Simulation summary

PBEsol gives BaPbHf2O6 (P4/mmm) (+0.8% biaxial strain in the (001) plane) an a of 4.165 Å, a c of 8.226 Å, a ρ of 9.281 g/cm^3, a mean nearest-neighbour (NN) spacing of 2.237 Å, a distance from oxygen to the closest atom in its first coordination shell of 2.034 Å and a longest O bond length in the first coordination shell of 2.082 Å. PBE predicts that trigonal Sn2GeC (P3m1) (remark: without LO-TO splitting) has a highest phonon wavenumber at q = 0 (without LO–TO splitting) of 500 cm⁻¹. optB86b-vdW gives trigonal ZrTi2N3 (P-3m1) (P-3m1 atomic arrangement with 17% mixed pairs) an electronic density of states near the Fermi level (within about 0.4 eV) of 0.379 states/eV per atom. LDA predicts that NaVO2 (C2/m) has a magnetic moment of 0.00 μ_B/atom. PBEsol predicts that A15 Nb3Si (Pm-3n) (pressure: 6 GPa) has an electronic density of states near the Fermi level (within about 0.2 eV) of 1.232 states/eV per atom. PBE predicts that D0a TaNi3 has an a of 4.251 Å, a unit cell dimension b of 5.115 Å, a c of 4.551 Å, a ρ of 11.98 g/cm^3, a mean nearest-neighbour (NN) spacing of 2.536 Å and a distance from nickel to the closest atom in its first coordination shell of 2.528 Å. When it is measured, a = 4.24, b = 5.1, c = 4.52 Å (diffraction, on the paper's own axes). r2SCAN predicts that orthorhombic PZT 50/50 (Pmm2) (remark: doubtful) has a m_e* of 1.10 m_0. PBEsol gives tetragonal LiScZn4Ge4 (P4mm) an electronic density of states near the Fermi level (within about 0.2 eV) of 0.329 states/eV per atom. PBE0 gives wurtzite mercury sulfide a theoretical direct gap E_g,dir of 1.079 eV. When HgS (P3221) is measured, the band gap is 2.0 eV. PBE gives rhombohedral CaZrP2 (R-3m) a ρ of 3.782 g/cm^3, a mean nearest-neighbour (NN) spacing of 2.723 Å, an a of 3.849 Å, a c of 19.84 Å and a mean distance between the phosphorus site and the 6 closest atoms of 2.773 Å. PBEsol gives orthorhombic HfZr2VO8 (Amm2) an electronic density of states near the Fermi level (within about 0.4 eV) of 0.180 states/eV per atom, a near-E_F spin polarization of 99.71 % and a maximum site-projected spin moment of 1.020 μ_B. MACE-MPA-0 (machine-learned potential) gives orthorhombic InBN2 (Pmmn) a ΔE_f of -0.06 eV atom⁻¹. r2SCAN predicts that orthorhombic PdSn (+1% (100) biaxial strain) has a V/N of 19.7 Å³ per atom. Measurements on unstrained PdSn (Pnma) find a volume of 18.74 Å³/atom (diffraction). PW91 gives orthorhombic SnZn2O3 (Imm2) a theoretical direct gap E_g,dir of 0.434 eV. PBEsol gives corundum vanadium sesquioxide (R-3c) (pressure: 2 GPa) a maximum site-projected spin moment of 1.008 μ_B. When V2O3 (R-3c) at ambient pressure is measured, the ordered moment is 1.2 μB (for V). BLYP gives Ir2Pt3PdSi3 (Amm2) an electronic density of states near the Fermi level (within about 0.2 eV) of 0.446 states/eV per atom. PBEsol predicts that tetragonal Ba2MnFeO6 (P4/mmm) (+1% (001) biaxial strain) has a magnetic moment of 0.67 μ_B/atom. PET-OMat-S (machine-learned potential) gives cubic CaAu2Cd (Fm-3m) (constrained to the CaPd2Cd lattice) an arithmetic mean of the Voigt and Reuss shear moduli of 24.69 GPa, a polycrystalline Young's modulus (Hill) of 68.76 GPa, an elastic stiffness coefficient c11 of 118.7 GPa, an elastic stiffness coefficient c12 of 100.2 GPa, an elastic stiffness coefficient c44 of 46.43 GPa and a Poisson's ratio (Voigt–Reuss–Hill average) of 0.392. PBE+D3(BJ) gives WSSe (P-6m2) (+1.6% biaxial strain in the (0001) plane) a strain energy E_s of 7.341 meV atom⁻¹ and an average in-plane stress (σ_xx + σ_yy)/2 (tensile > 0) of 3.993 GPa. WC predicts that tetragonal MnFeNi6 (P4/mmm) has an electronic density of states near the Fermi level (within about 0.4 eV) of 0.897 states/eV per atom, a near-E_F spin polarization of -17.70 % and a maximum site-projected spin moment of 3.099 μ_B. PBEsol predicts that trigonal Ge2Si (P3m1) (+1.5% uniaxial strain parallel to [11-20]) has a strain energy E_s of 2.041 meV atom⁻¹ and a σ_uniaxial (tensile > 0) of 1.984 GPa. r2SCAN gives rhombohedral Mn3SnN (R-3m) (+0.8% (0001) biaxial strain) a magnetic moment of 0.00 μ_B/atom. Experiment gives unstrained Mn3SnN (perovskite, Pm-3m) a saturation moment per atom of 0.396 μB (ferromagnetic, per Mn atom). HSE06@PBE predicts that InGaAlP3 (P3m1) (+2% biaxial strain in the (0001) plane) has a theoretical direct gap E_g,dir of 1.747 eV. PBEsol predicts that hexagonal TiMn2 (P63/mmc) (+3% uniaxial strain parallel to [1-100]) has an a of 4.762 Å, a c of 7.663 Å, a ρ of 7.126 g/cm^3, a mean nearest-neighbour (NN) spacing of 2.422 Å, a distance from titanium to the closest atom in its first coordination shell of 2.712 Å and a longest Ti bond length in the first coordination shell of 2.917 Å. Experimentally, unstrained TiMn2 (MgZn2 type, P63/mmc) has a = 4.831, c = 7.939 Å (X-ray diffraction).